Calculations on tetragonal Ni2PdSi2 [P4/mbm] with DFT-LDA yield a near-Fermi-level density of states (DOS, window half-width ≈ 0.4 eV) of 0.184 states/eV per atom.
Calculations on Cl substituting for P in zinc-blende BP [F-43m] (1 in 27) with DFT (r2SCAN) yield a substitutional energy of 4.96 eV.
With optB88-vdW, we obtain for Heusler InPd2Sc [Fm-3m] a near-Fermi-level density of states (DOS, window half-width ≈ 0.4 eV) of 0.543 states/eV per atom.
With DFT (r2SCAN), we obtain for Ni [R-3m] an average volume per atom of 10.6 Å³ per atom. Measurements on Ni (Fm-3m) find a volume of 10.94 Å³/atom (293 K, diffraction).
Calculations on NbCuSn [Pnma] with DFT (PBEsol) yield an E_form of -0.09 eV atom⁻¹.
Calculations on the tetragonal CrMoNb6(100) surface [I4/mmm] (t_film = 6.8 Å) with hybrid DFT (HSE06) (remark: doubtful: it includes the strain energy of another functional's geometry) yield a surface energy γ of 2.20 J m-2.
With PET-OMat-S (machine-learned potential), we obtain for Zn substituting for Ge in Ca3Ru4Ge4 [I-43m] (1 in 12) a substitutional energy of 1.56 eV.
With TM, we obtain for orthorhombic WTi3 [Cmcm] a near-Fermi-level density of states (DOS, window half-width ≈ 0.2 eV) of 1.520 states/eV per atom.
With HSE06+D3, we obtain for rhombohedral ZnCaAsCl [R-3m] a calculated Eg (direct) of 1.803 eV and a hole effective mass mh* harmonically averaged over directions of 0.328 m0.
With HSE12s, we obtain for monoclinic indium tantalate a calculated largest spacing between adjacent energy levels near the Fermi level of 5.653 eV and a calculated occupied-unoccupied gap of 5.653 eV.
With PET-OMat-S+D3(BJ) (machine-learned potential), we obtain for monoclinic Pt2Hf3Se10 [C2/m] a G_VRH of 19.02 GPa, a VRH Young's modulus of 48.37 GPa and a VRH Poisson's ratio of 0.272.
With DFT (PBEsol), we obtain for a W substitutional on Ti in tetragonal Al6CuTi [P4/mmm] (1-in-4 replacement) a substitutional energy of 1.36 eV.
With hybrid DFT (HSE06), we obtain for ScCuOS [R-3m] an effective mass of electrons of 1.21 m0.
Calculations on a neutral Cu-on-Fe antisite in TiFeCuAl [F-43m] (32-atom cell, from the pure elements) with PET-OMat-S (machine-learned potential) yield an E_form of -0.21 eV.
With hybrid DFT (HSE06), we obtain for the monoclinic Cu2SiS3(010) surface (t_film = 16.6 Å) a CBM depth below vacuum of 4.45 eV.
With DFT (r2SCAN), we obtain for neutral Sn on the Au site in cubic SnAuCu [F-43m] (cell size N_atoms = 24) an avg. 1NN radial relaxation around the defect (+ outward, − inward) of -0.020 angstrom and a greatest distance moved by any host atom of 0.083 angstrom.